First-principles data

With PBEsol, we obtain for Ta2NbC2 (space group R-3m, no. 166) a B0 of 281 GPa.

With HSE06+D3, we obtain for the neutral Se vacancy (VSe) in BiInSe3 (space group R3m, no. 160) a total magnetic moment change ΔM upon vacancy formation of 0.00 μB.

With HSEsol, we obtain for Mg8Hg7PbSi16As32 (space group I-4, no. 82) an E_f of -0.22 eV/atom.

With r2SCAN+U, we obtain for YIn11Mo12O48 (space group Cmmm, no. 65) (remark: the magnetic order is undecided) a total magnetic moment per atom of 0.08 μB/atom.

With r2SCAN, against HSE06's band edges, we obtain for Li on the Mg site (LiMg) in MgZnO2 (space group P3m1, no. 156) a depth ΔE of the deepest defect level from the closer of Ec and Ev of 0.93 eV and a depth of the impurity acceptor level above the top of the valence band of 0.93 eV.

With RPBE, we obtain for the (100) surface of antiperovskite Nd3InN a DFT-RPBE adsorption energy E_ads of N of -1.49 eV.

With r2SCAN+rVV10, we obtain for NbPdB (space group Cmcm, no. 63) a B0 of 249 GPa.

With r2SCAN, we obtain for Zn at an interstitial site (Zn_i) in HoNi2Al5 (space group Immm, no. 71) (remark: 4f moments left out) a binding energy of a single interstitial Zn atom of -1.69 eV, a voltage for inserting one zinc atom of -0.84 V, a relaxation volume Ω_rel of an interstitial zinc atom of 16.3 Å3 and a net cell magnetic moment change ΔM for one added Zn atom of 0.00 μB.

Calculations on Fe13Ga3 (space group Pm-3m, no. 221) with r2SCAN yield an atomic volume of 12.1 Å³/atom.

Calculations on SrGe4O9 (space group P321, no. 150) with HSE06 yield a calculated direct gap Eg^dir of 5.21 eV.

Calculations on Sc2HfN3 (space group Immm, no. 71) with r2SCAN yield a B0 of 236 GPa.

With r2SCAN, we obtain for ZnGaAlS4 (space group I-4, no. 82) an atomic volume of 20.9 Å³/atom.

With r2SCAN, we obtain for the (110) surface of Mn2FeGe (space group F-43m, no. 216) a surface formation energy of 1.49 J/m².

Calculations on GaAl3P4 (space group P-43m) with DD-r2SCANH with spin-orbit coupling yield a smallest vertical gap relative to the band gap Eg, both from DD-r2SCANH of 0.00 eV.

With r2SCAN, we obtain for the (010) surface of ScC (space group Pnma, no. 62) a surface formation energy of 2.15 J/m².

With r2SCAN, we obtain for the (31-1) surface of Zr2Ti2C3 (space group C2/m) a surface formation energy of 1.89 J/m².

With RPBE, we obtain for the (111) surface of Co7Pt (space group Fm-3m, no. 225) (slab: large) a DFT-RPBE adsorption energy E_ads of H of -0.52 eV, a DFT-RPBE adsorption energy E_ads of S of -1.861 eV and a hydrogen adsorption energy minus sulfur adsorption energy calculated with the RPBE functional of 1.34 eV.

When Mg2SiO4 (Fd-3m) is measured, the bulk modulus is 184 GPa (single crystal, single-crystal X-ray compression). With r2SCAN, we obtain for spinel Mg2SiO4 a B0 of 192 GPa.

Calculations on OsSbTe (space group P21/c, no. 14) (face: (1 0 0)) with a search for surface states (r2SCAN) yield a calculated energy range of the band gap covered by surface states of 0.97 eV.

With r2SCAN, we obtain for the (331) surface of Zr3Rh4Ga8 (space group Fm-3m) a surface formation energy of 1.54 J/m².

With r2SCAN, we obtain for the (010) surface of Ba2SrPd (space group Pnma, no. 62) a surface formation energy of 0.34 J/m².

Calculations on the (001) surface of Ba3Sc2O6 (space group I4/mmm, no. 139) with r2SCAN+rVV10 yield an EA (semi-local DFT) of 1.74 eV and a semilocal IP of 4.08 eV.

Calculations on SrPrEuNbO6 (space group P-1, no. 2) with r2SCAN+rVV10 yield a B0 of 142 GPa.

With r2SCAN, we obtain for Mg2SnSe4 (space group Pnma) a theoretical density of 4.52 g/cc, an energy relative to competing phases of 5 meV/atom and an energy of cohesion of 3.42 eV/atom.

Calculations on interstitial Zn in GaAl7O12 (space group R-3) with r2SCAN, against HSE06's band edges yield a donor level below the CBM of 1.58 eV, an acceptor level above the VBM of 6.49 eV and a depth ΔE of the deepest defect level from the closer of Ec and Ev of 1.58 eV.

With HISS, we obtain for BaZr(BO3)2 (space group R-3c, no. 167) a calculated HISS band gap of 6.99 eV and a calculated Eg^dir − Eg (HISS) of 0.00 eV.

With HSE06, we obtain for Sr16Y8Ta7VO48 (space group I4/m, no. 87) a calculated energy band gap of 3.60 eV.

With r2SCAN, we obtain for the (130) surface of Hf2Co3Ni4 (space group C2/m, no. 12) an electron work function of 4.17 eV.

With r2SCAN, we obtain for the (113) surface of Pt5PbSi (space group P4/mmm, no. 123) an electron work function of 4.85 eV.

With r2SCAN, we obtain for Cu2HgSiTeS3 (space group Cm, no. 8) a B0 of 69 GPa.

Calculations on La16MnCu15Sb32 (space group I-42m, no. 121) with PBEsol yield an E_f of -0.74 eV/atom.

With the study of adsorption in HSE06+D4 (starting from r2SCAN's structures), we obtain for the (100) surface of rutile GeO2 an energy of adsorption of CO from the D4-corrected HSE06 hybrid functional of -0.43 eV.